DFT results

formula; symmetry; method; K0 [GPa]; measured
intermetallic CsRb3Au4; P4/mmm, #123; LDA; 22; -
TaP; P-6m2; PET-OMAD-S (machine-learned potential); 198; TaP (I41md): bulk modulus 225 GPa (synchrotron XRD in a diamond anvil cell)
Sr3AsBr3; Pm-3m; PET-OMat-S (machine-learned potential); 28; -
MoSeTe; P6_3mc, #186; PBE+D3(BJ); 53; -
rosiaite (lead metaantimonate); -; GGA-PBE; 93; -
Pt; Fm-3m; MACE-MPA-0 (machine-learned potential); 250; bulk modulus 278 GPa
Sr3Si6N2O12; P-3; MACE-MPA-0+D3(BJ) (machine-learned potential); 73; -
scandium manganese sulfide ScMn2S3; Immm, #71; PET-OMat-S (machine-learned potential); 82; -
Ba2InBi; Amm2; PET-OMAD-S (machine-learned potential); 25; -
Ca2GaSb; Amm2; PET-OMAD-S (machine-learned potential); 41; -
lanthanum ruthenium palladium telluride La7RuPdTe2; Cm, #8; PET-MAD-S 1.6 (machine-learned potential); 43; -
sodium silver chloride NaAgCl2; P4/mmm, #123; PET-OMAD-S (machine-learned potential); 42; -
MgZn3SnSiO8; R3m, #160; GGA-PBEsol; 170; -
cobalt manganese arsenide CoMnAs2; Pmn2_1, #31; SevenNet-0 (machine-learned potential); 121; -
intermetallic Fe6Co5Ni; Cmmm, #65; EAM (force field); 178; -
CaMgC2N4; C2/m, #12; PET-OMAD-S (machine-learned potential); 85; -